W2S3Te (Pm, #6); rVV10; volume: 20.8 Å³/atom
NiCu2SiS4 (I-42m, #121); DFT-PBEsol (remark: not the ground state); volume: 16.6 Å³/atom
Sn2BiSbSe5 (Cm); PET-MAD-S 1.6 (machine-learned potential); volume: 29.4 Å³/atom
GaB3N3As (R3m, #160); DFT-HSE06; volume: 9.1 Å³/atom
BeNaP (P4/nmm, #129); r2SCAN+D3(BJ)-ATM; volume: 15.4 Å³/atom
Sc3In3Ga2N8 (P2/m), -1.2% biaxial strain in the (010) plane; DFT-PBEsol; volume: 11.1 Å³/atom
Nb2VZr (Imm2, #44); DFT-PBEsol; volume: 17.4 Å³/atom
GaCoFeV (F-43m, #216), (001) biaxial strain, ε = -1.6%; DFT-PBEsol; volume: 11.3 Å³/atom
elpasolite Cs2KScCl6 (Fm-3m); PET-OMat-S (machine-learned potential); volume: 33.9 Å³/atom
WNb (Fd-3m, #227); DFT-HSE06; volume: 16.6 Å³/atom
ordered chalcopyrite SnZnP2; PET-OMat-S (machine-learned potential); volume: 23.2 Å³/atom
Al2Fe7 (P-3m1, #164), (0001) biaxial strain, ε = +1.2%; MACE-MPA-0 (machine-learned potential); volume: 12.3 Å³/atom
PbO2 (C2/m, #12), at 12 GPa; SevenNet-0 (machine-learned potential); volume: 12.1 Å³/atom [observed: PbO2 (P42/mnm) at ambient pressure: volume = 13.88 Å³/atom (diffraction)]
HgCdSeTe (Pmm2, #25); DFT-PBEsol; volume: 31.3 Å³/atom
Ga3AlCr (R-3m, #166); DFT-HSE06; volume: 17.6 Å³/atom
InMgP (P3m1, #156); PET-OMat-S (machine-learned potential); volume: 23.3 Å³/atom